Calculated properties

Cl7 Cs3 Sr2 [I4/mmm, tetragonal] was studied in G0W0 with the Bethe-Salpeter equation (from r2SCAN) (remark: estimated for the indirect exciton, with the direct one at 7.01 eV), where its calculated optical band gap (G0W0-BSE) equals 6.90 eV.

As measured, CsBr (Pm-3m) has a band gap of 7.3 eV. CsCl-type caesium bromide [Pm-3m, cubic] was studied in G0W0 with the Bethe-Salpeter equation (from r2SCAN), where its calculated optical band gap (G0W0-BSE) equals 6.68 eV, its lowest direct exciton energy (G0W0+BSE) equals 6.68 eV and its calculated binding energy of the exciton associated with the optical gap equals 0.71 eV.